Computed values

| crystal | symmetry | system | experiment | method | remark | result |
|---|---|---|---|---|---|---|
| KAuS | Cmcm | -0.8% uniaxial strain along [001] | unstrained KAuS (Cmcm): volume = 26.89 Å³/atom (diffraction) | AM05 | - | atomic volume 28.5 Å3/atom |
| KLaSn₂O₆ | Amm2, #38 | (010) in-plane biaxial strain of +2% | - | DFT-PBE | - | maximum distance from K to its first-shell neighbors 3.176 Å; out-of-plane strain normal to (010) -1.221 % |
| Se3MoO12 | P4 | - | - | DFT-PBE | doubtful: it includes the strain energy of another functional's geometry | ΔE_f -0.20 eV/atom |
| InGaSb2 | Cm | - | - | DFT-PBE | - | average nearest-neighbor distance at the 4-coordinate Sb site 2.785 Å |
| ordered Ba₀.₅Sr₀.₅ZrO₃ | Amm2, #38 | (001) in-plane biaxial strain of +3% | - | rigid-ion Morse (force field) | doubtful | atomic volume 15.1 Å3/atom |
| GeSe | - | two-dimensional (2D) nanosheet, uniaxial strain of +1.5% parallel to the shortest primitive vector | - | DFT (LDA) | - | theoretical minimum direct band gap 0.878 eV |
| ordered Mg₀.₅Cd₀.₂₅Zn₀.₂₅O | P4mm, #99 | - | - | DFT (LDA) | - | electronic density of states near the Fermi level (within about 0.2 eV) 0.039 states/eV per atom |
| ordered ScIn₀.₅Ga₀.₅O₃ | P-6m2, #187 | - | - | MACE-MPA-0 (machine-learned potential) | - | polycrystalline shear modulus in the Voigt-Reuss-Hill approximation 62.86 GPa; Hill-averaged Young's modulus 167.0 GPa; elastic modulus C11 248.5 GPa; elastic modulus C12 153.8 GPa; elastic modulus C13 110.0 GPa; elastic modulus C33 226.7 GPa |
| SrAl4 | I4/mmm | - | density = 2.948 g/cm³ (X-ray density), a = 4.46 Å (BaAl4 type (D1_3), X-ray diffraction) | DFT-PBEsol | - | density 2.985 g/cm³; average nearest-neighbour interatomic distance 2.779 Å; a-axis lattice constant 4.406 Å; c lattice constant 11.21 Å; average distance from the Al site to its first coordination shell 2.660 Å |
| SnWO₅ | Pm, #6 | -3.6% [001] uniaxial strain | - | HSE06@PBE | - | theoretical minimum direct band gap 2.996 eV |
| AuCl | I4/mmm | - | AuCl (I41/amd): formation enthalpy = -34.7 kJ/mol (298.15 K) | rev-vdW-DF2 | - | ΔE_f 0.02 eV/atom |
| NaCuH2O2 | C2 | - | - | DFT-PBEsol | - | hole conductivity effective mass (directional harmonic mean) 2.690 m_e |